DFT results

Compound & Space group & System & observed & Functional & Remark & Result \\
\hline
ordered LaCuAl$_{0.5}$Ga$_{2.5}$ & Amm2, No. 38 & -2.4% uniaxial strain along [001] & - & HSE06 & - & average volume per atom 19 Å³ per atom \\
ordered Hf$_{1.5}$Ti$_{0.5}$Cu & Amm2, No. 38 & - & - & PET-OMat-S (machine-learned potential) & - & compression modulus 114 GPa \\
Mn$_{3}$Pb & Pm$\bar{3}$m, No. 221 & - & - & r²SCAN & not the ground state & formation energy 0.2 eV per atom \\
Ni$_{2}$Fe & P2/m, No. 10 & - & Ni2Fe (alloy, Fm-3m): saturation moment per atom = 1.444 μB (2 K, SQUID) & r²SCAN & - & magnetic moment per atom 1.4 μB per atom \\
Ba$_{4}$GeTeIBr & Imma, No. 74 & Imma order with 50% unlike pairs & - & vdW-DF2 & - & relative energy E$_{rel}$ (reference: P2/m ordering) 0.165 meV/atom \\
V$_{2}$InN & P6$_{3}$/mmc, No. 194 & - & - & SevenNet-0 (machine-learned potential) & - & Voigt–Reuss–Hill shear modulus 33.58 GPa; Young's modulus E in the Hill approximation 91.70 GPa; elastic stiffness constant C$_{11}$ 152.7 GPa; elastic stiffness constant C$_{12}$ 87.00 GPa; elastic stiffness constant C$_{13}$ 92.45 GPa; elastic stiffness constant C$_{33}$ 178.8 GPa \\
PbCO$_{3}$ (lead carbonate) & Pmmn, No. 59 & - & PbCO3 (Pnma): band gap = 4.4 eV & HSE06 & - & computed band gap 4.8 eV \\
CsNa$_{2}$Sb & Fm$\bar{3}$m, No. 225 & - & - & r²SCAN & - & hole eff. mass (directional harmonic avg.) 0.292 m_0; Voigt–Reuss–Hill shear modulus 8.76 GPa; Young's modulus E in the Hill approximation 22.80 GPa; elastic stiffness constant C$_{11}$ 40.71 GPa; elastic stiffness constant C$_{12}$ 8.38 GPa \\
Ag (silver) & Im$\bar{3}$m, No. 229 & - & Ag (Fm-3m): volume = 17.06 Å³/atom (diffraction) & rSCAN & - & average volume per atom 17 Å³ per atom \\
C2H12Ga2N2 & P21/c & +1.5% shear strain between [001] and [010] & - & rMS-RPBEl & - & effective mass of electrons 1.08 m_0 \\
alpha-manganese sulfate & - & -3.6% biaxial strain in the (001) plane & - & PBEsol & without LO-TO splitting & maximum zone-center phonon frequency (no LO-TO splitting) 1216 cm^-1 \\
Nb$_{3}$Se$_{2}$ & I4/mmm, No. 139 & - & - & PBEsol+DMFT & - & largest persistent d-electron local moment in the paramagnet 0.067 Bohr magnetons; maximum short-time (τ = 0) d-shell moment 1.717 Bohr magnetons; quasiparticle mass enhancement 1.096 \\
InGa$_{6}$N$_{4}$As$_{3}$ & R3m, No. 160 & - & - & HSE12s & - & density of states within about 0.4 eV of the Fermi energy 0.070 states/eV per atom \\
C$_{2}$N$_{2}$S & Pbca, No. 61 & +3% biaxial strain in the (100) plane & - & evGW0@r²SCAN & - & computed band gap 7.6 eV \\
WS$_{3}$ (tungsten trisulfide) & Pbcn, No. 60 & at 1 GPa & - & r²SCAN+D3(BJ) & - & hole eff. mass (directional harmonic avg.) 1.537 m_0 \\
CrRh3 & Pm-3m & -1% biaxial strain in the (001) plane & - & MACE-MPA-0 (machine-learned potential) & - & strain energy 4.173 meV/atom; avg. in-plane stress (+ = tension) -4.913 GPa \\
Zr3Te2 & I4/mmm & - & - & MS-PBEl & doubtful: it includes the strain energy of another functional's geometry & formation energy -0.8 eV per atom \\
Zn$_{6}$CTeCl$_{6}$ & P4/mmm, No. 123 & - & - & PET-OMat-S (machine-learned potential) & - & average volume per atom 20 Å³ per atom \\
MnPd$_{5}$Sb & P4/mmm, No. 123 & - & - & LDA & - & computed band gap 0.0 eV \\
HfZr$_{2}$CoNi$_{2}$Al$_{3}$ & Amm2, No. 38 & - & - & r²SCAN & - & a-axis lattice constant 3.510 Å; lattice parameter b 11.76 Å; c 6.818 Å; D$_{calc}$ 7.296 g/cm3; mean NN distance 2.558 Å; shortest bond length from Al to its first coordination sphere 2.423 Å \\
MgDy$_{2}$S$_{3}$ & P$\bar{3}$m1, No. 164 & - & - & PET-OMat-S (machine-learned potential) & - & compression modulus 83 GPa \\
B$_{7}$NP$_{6}$ & R3m, No. 160 & - & - & MACE-MPA-0 (machine-learned potential) & - & compression modulus 166 GPa \\
HMnOI & Cmc2$_{1}$, No. 36 & - & - & PBEsol & - & formation energy -0.9 eV per atom \\
Cu2ZnSnO4 & P-1 & P-1 order & - & SevenNet-0 (machine-learned potential) & - & formation energy -1.1 eV per atom \\
CoNi$_{5}$ & Cmmm, No. 65 & - & - & PET-OMat-S (machine-learned potential) & - & Voigt–Reuss–Hill shear modulus 97.12 GPa; Young's modulus E in the Hill approximation 250.2 GPa; Poisson's ratio (Hill) 0.288; longitudinal sound velocity v$_{l}$ (polycrystalline) 6.004 km/s; transverse sound velocity v$_{t}$ of the polycrystalline aggregate 3.276 km/s; θ$_{D}$^el 492.5 K \\
In$_{6}$AsN$_{5}$ & P31m, No. 157 & - & - & PBEsol0 & - & average volume per atom 17 Å³ per atom \\
KNaBeGeCl$_{6}$ & R3, No. 146 & +1% biaxial strain in the (0001) plane & - & HSE06 & - & average volume per atom 30 Å³ per atom \\
Co$_{2}$PdCu$_{2}$ & C2/m, No. 12 & spins parallel & - & PBEsol & - & magnetic moment per atom 0.7 μB per atom \\
1T-niobium ditelluride & - & - & - & HISS & - & density of states within about 0.2 eV of the Fermi energy 0.477 states/eV per atom; ⟨v$_{F}$⟩ 6.001 10⁵ m/s \\
TlPtBiO6 & P312 & - & - & r²SCAN & - & average volume per atom 13 Å³ per atom \\
Ti4AgAl5 & P4/mmm & +2.4% uniaxial strain along [001] & - & EAM (force field) & - & strain energy 1.096 meV/atom; uniaxial stress (tension positive) 0.792 GPa \\
C6H6Cl6FeO9Ru2 & P-1 & - & - & r²SCAN+SOC & - & maximum local spin moment 3.630 Bohr magnetons; maximum magnitude of the site-projected orbital moment 0.040 Bohr magnetons \\